Simulation summary

Task: estimate the HSE06 hybrid DFT result for KInTe2 (space group I4/mcm, tetragonal).
Answer: calculated least direct gap 2.01 eV and calculated band gap with spin-orbit coupling 1.60 eV

Q: What does r2SCAN meta-GGA give for BaCaMg (space group I4mm, tetragonal)?
A: The calculated band gap is 0.00 eV.

Task: estimate the r2SCAN meta-GGA result for ZrRh2Au (space group P4/mmm).
Answer: shear modulus 99 GPa and Young's modulus 256 GPa

Task: estimate the r2SCAN meta-GGA result for the (110) surface of PtGe2 (space group Pnnm).
Answer: surface energy 0.99 J/m2

Q: What does r2SCAN meta-GGA give for Ho5Tl2Sb2 (space group Cmce, orthorhombic)?
A: The density is 9.77 g/cm³, the energy above competing phases is -3 meV/atom and the states at Fermi level is 0.57 per eV per atom.

Q: What does r2SCAN with the coupling to phonons give for ZrMo2B2 (space group P4/mbm, tetragonal) (spin-orbit: if heavy)?
A: The Sommerfeld coefficient γ in r2SCAN, with any correction for spin-orbit coupling is 4.79 mJ/(mol K²).

Q: What does r2SCAN with the gap of HSE06, with independent particles give for In6ReO12 (space group R-3, rhombohedral)?
A: The film's extinction coefficient k at 248 nm is 1.17 and the film's refractive index n at 248 nm is 2.05.

Task: estimate the an independent-particle absorption spectrum (r2SCAN+D4, shifted to HSE06's gap) result for SbSiTe3 (space group R-3).
Answer: calculated height of the onset of absorption above the band gap 0.28 eV, birefringence at 589 nm 0.307 and refractive index at 589 nm 4.61

Task: estimate the r2SCAN+rVV10 result for the (130) facet of Ba3Sn2P4 (space group P2_1/c, monoclinic).
Answer: surface energy 0.65 J/m2

Task: estimate the r2SCAN+rVV10 result for AgCu2SbTe4 (space group I-42m, tetragonal).
Answer: calculated band gap 0.00 eV

Q: What does a model fitted to full electron-phonon transport (PBEsol, on bands fitted to HSE06's, with spin-orbit coupling) give for defect chalcopyrite CdGa2Te4 (space group I-4) (remark: not converged)?
A: The best power factor with electrons, as a mean over directions, by a model fitted to full matrix elements is 10 μW/(cm K²).

Q: What does r2SCAN+rVV10 give for 2H-CdI2 (space group P-3m1)?
A: The volume is 35.9 Å³/atom.
Experiment gives CdI2 (P3m1) a volume of 35.47 Å³/atom (diffraction).

Task: estimate the r2SCAN meta-GGA result for the (001) facet of B2AsP (space group I-42d, tetragonal).
Answer: surface energy 2.02 J/m2

Q: What does r2SCAN+U give for TlCuF6 (space group R-3)?
A: The shear modulus is 25 GPa and the Young's modulus is 62 GPa.

Q: What does r2SCAN meta-GGA give for the (011) facet of LiTbO2 (space group Pnma, orthorhombic) (remark: 4f levels left out)?
A: The ionization energy is 5.26 eV.

Q: What does r2SCAN meta-GGA give for Ti3Zn2Al2 (space group Cmmm, orthorhombic)?
A: The density is 5.01 g/cm³, the energy above competing phases is 13 meV/atom, the cohesive energy is 3.82 eV/atom and the states at Fermi level is 0.52 per eV per atom.